Calculated properties

When yttrium hafnium titanium oxide (Y2HfTiO7) (Cm, No. 8) (-3% biaxial strain in the (010) plane, other dimensions held) is calculated with PBE, the hole mass (harmonic mean over directions) is 1.499 m_e, the energy relative to the unstrained cell is 27.07 meV/atom and the mean in-plane stress, positive in tension is -9.513 GPa. We ran PBE on Co4HfZrSi4 (Cmmm) (+3% uniaxial strain along [010]) and found that its lattice constant a is 5.241 Å, its lattice constant b is 9.925 Å, its lattice constant c is 5.240 Å, its density is 7.527 g/cm³, its mean distance to the nearest neighbour is 2.379 Å and its shortest distance from Zr to its first shell of neighbours is 2.881 Å. We ran PBEsol on α-iron and found that its volume is 10.8 Å³/atom. Experiment gives it a volume of 11.64 Å³/atom (10 K, diffraction). When FeRu intermetallic (P4/nmm, No. 129) is calculated with MACE-MPA-0 (machine-learned potential), the lowest optical phonon at the zone centre (negative if imaginary) is 92.57 cm⁻¹. When copper(I) sulfide (Cu2S) (Pn-3m, No. 224) is calculated with PBEsol, the mean electron effective mass is 0.20 m_e. When PtSiC (F-43m) is calculated with PET-OMat-S (machine-learned potential), the elastic constant C11 is 116.2 GPa, the elastic constant C12 is 201.0 GPa and the elastic constant C44 is -164.8 GPa. When ordered In0.5Al0.5P (P-4m2, No. 115) is calculated with LDA (VWN), the computed band gap is 1.36 eV. Experimentally, In0.5Al0.5P (alloy, F-43m) has a smallest direct gap of 2.61 eV (film, 6e+17 carriers per cm³, p-type cladding layer in laser structure, photoreflectance). We ran PBE on lanthanum scandate (LaScO3) (P3m1, No. 156) and found that its formation energy is -3.35 eV/atom. When Mo3IrCuAl3 (P3m1) (-1% biaxial strain in the (0001) plane) is calculated with PET-MAD-S 1.6 (machine-learned potential), the volume is 15.4 Å³/atom. We ran PBE on Ge3Si2Sn (Cc, No. 9) (-0.75% biaxial strain in the (001) plane) (remark: doubtful) and found that its mean electron effective mass is 0.13 m_e. We ran PBEsol on ordered InP0.25As0.75 (P-43m, No. 215) (+1.6% uniaxial strain along [111]) and found that its energy relative to the unstrained cell is 1.829 meV/atom and its uniaxial stress, positive in tension is 1.406 GPa. We ran SevenNet-0 (machine-learned potential) on Ni2GeSi (P21/m) (+2% biaxial strain in the (001) plane, other dimensions held) and found that its energy relative to the unstrained cell is 10.45 meV/atom and its mean in-plane stress, positive in tension is 6.170 GPa. When AsNbO4 (Cmmm, No. 65) is calculated with LDA, the mean electron effective mass is 0.24 m_e. We ran SevenNet-0 (machine-learned potential) on YScGaN3 (Imm2) and found that its shear modulus (Hill average) is 65.38 GPa, its Young's modulus (Hill average) is 175.7 GPa, its Poisson's ratio (Hill average) is 0.344, its longitudinal speed of sound in a polycrystal is 7.019 km/s, its transverse speed of sound in a polycrystal is 3.423 km/s and its elastic Debye temperature is 497.6 K. When ordered Ge0.25Si0.75O2 (P-4m2, No. 115) (at 9 GPa) is calculated with HSE06@PBE, the computed smallest direct gap is 6.968 eV. When niobium molybdenum oxide (NbMoO5) (Amm2, No. 38) is calculated with PBEsol, the volume is 13.4 Å³/atom. When potassium chromium arsenide (KCrAs) (P4/nmm, No. 129) is calculated with PBEsol, the formation energy is -0.19 eV/atom. We ran PBEsol on L10 PdPt (P4/mmm, No. 123) (remark: without LO-TO splitting) and found that its highest zone-center phonon frequency is 216 cm-1. When SiO2 (P6222) (+2% biaxial strain in the (10-10) plane) is calculated with PBEsol, the energy relative to the unstrained cell is 6.816 meV/atom and the mean in-plane stress, positive in tension is 4.101 GPa. We ran PBEsol on bismuth manganite (BiMnO3) (R3m, No. 160) (remark: doubtful) and found that its density of states within about 0.2 eV of the Fermi level is 0.133 states/eV per atom and its spin polarisation near the Fermi level is 91.15 %. When GeIn2O7Si (Cm, No. 8) (+0.75% uniaxial strain along [100]) is calculated with SevenNet-l3i5+D3(BJ) (machine-learned potential), the energy relative to the unstrained cell is 0.248 meV/atom and the uniaxial stress, positive in tension is 0.850 GPa. When zinc scandium aluminum oxide (Zn2ScAl3O8) (R-3m, No. 166) (on the lattice of Zn2GaAl3O8) is calculated with PBE, the computed smallest direct gap is 4.011 eV. We ran PBE on magnesium lithium germanide (Mg2LiGe) (F-43m, No. 216) and found that its volume is 19.1 Å³/atom. When GaSn3 intermetallic (Fm-3m, No. 225) (at 6 GPa) is calculated with CHGNet 0.3.0 (machine-learned potential), the volume is 23.0 Å³/atom.